crystal  symmetry  case  functional  remark  result  experiment
Sr2Zn4GeSi3  P-4m2  -  HSE  -  density of states within about 0.2 eV of the Fermi level 0.160 states/eV per atom  -
Nb2MoO8  Cmm2  -  WC  -  calculated smallest direct gap 1.851 eV  -
TiVMn2S8  P1  -  r2SCAN+rVV10  -  formation energy -1.1 eV/atom  -
1T-PdSe2  P-3m1  -  PBEsol+DMFT  -  largest lasting moment of a d shell in the paramagnet 0.032 μB; largest instantaneous moment of a d shell 0.960 μB; mass enhancement of the quasiparticles 1.036  -
MoS2  R-3m  -  optPBE-vdW  -  volume 19 Å³/atom  MoS2 (R3m): volume 17.61 Å³/atom (diffraction)
ReTiS4  R3m  -  rev-vdW-DF2  -  formation energy -0.9 eV/atom  -
V2IrNi2Si4  P3m1  +2% [0001] uniaxial strain, lateral dimensions fixed  SevenNet-l3i5 (machine-learned potential)  -  energy relative to the unstrained cell 3.943 meV/atom; uniaxial stress, positive in tension 4.404 GPa  -
EuAu  Cmcm  -  DFT-LDA  -  mean Fermi velocity 1.656 10⁵ m/s; spin polarisation near the Fermi level 71.24 %; largest spin moment on one atom 6.729 μB  -
Cr3Ni  Pm-3n  biaxially strained by -0.5% in the (001) plane  GGA-PBEsol  -  reflectance at 589 nm 71.41 %; refractive index at 589 nm 3.405; extinction coefficient at 589 nm 5.314; refractive index at 193 nm 0.892; extinction coefficient at 193 nm 2.375  -
alpha-CF4  C2/c  +1.5% biaxial strain in the (001) plane  rVV10  -  calculated smallest direct gap 9.021 eV  -
LaIrZn  P-62m  -  MS2  doubtful: it includes the strain energy of another functional's geometry  formation energy -0.5 eV/atom  -
CrGeAl2  I4/mmm  +1.8% shear strain between [100] and [001]  r²SCAN  -  magnetic moment 0.0 μB/atom  -
CrRuP  Pnma  at 5 GPa  HSE  -  onset of strong absorption (10 per μm) 1.226 eV; reflectance at 589 nm 54.41 %; refractive index at 589 nm 4.985; extinction coefficient at 589 nm 2.813; refractive index at 193 nm 1.940; extinction coefficient at 193 nm 2.001  -
Mg2Sc2Pt3  R-3m  -  r²SCAN  -  formation energy -1.1 eV/atom  -
Fe2WCSn  P4/mmm  biaxially strained by -1% in the (001) plane  GGA-PBEsol  -  magnetic moment 0.7 μB/atom  -
K2YAsO4  P2/m  -  GGA-PBEsol  -  onset of strong absorption (10 per μm) 3.585 eV; reflectance at 589 nm 18.61 %; refractive index at 589 nm 2.517; extinction coefficient at 589 nm 0.034; refractive index at 193 nm 1.769; extinction coefficient at 193 nm 1.905  -
Hf2TeSeH2Br2  Pm  -  RPA@r2SCAN  -  formation energy -1.1 eV/atom  -
CuPtCo2O4  P2/c  -  GGA-PBEsol  -  volume 10 Å³/atom  -
ZrTa2Zn3  P4/mmm  -  r²SCAN  -  density of states within about 0.2 eV of the Fermi level 0.463 states/eV per atom  -
Ru3Ga  Fm-3m  -  r²SCAN  -  volume 14 Å³/atom  -
V3GaC2  P63/mmc  -  PET-OMat-S (machine-learned potential)  -  elastic constant C44 151.7 GPa; Poisson's ratio (Hill average) 0.209; longitudinal speed of sound in a polycrystal 7.543 km/s; transverse speed of sound in a polycrystal 4.574 km/s; elastic Debye temperature 675.2 K  -
VPdS2  P-6m2  -  HSE  -  lowest optical phonon at the zone centre (negative if imaginary) 116.5 cm⁻¹  -
SnSiO4  R3m  -  MACE-MPA-0 (machine-learned potential)  -  highest zone-centre vibration of the computed cell 1107 cm⁻¹  -
RbCrVCl6  P-31c  biaxially strained by +0.5% in the (0001) plane  GGA-PBEsol  -  magnetic moment 0.7 μB/atom  -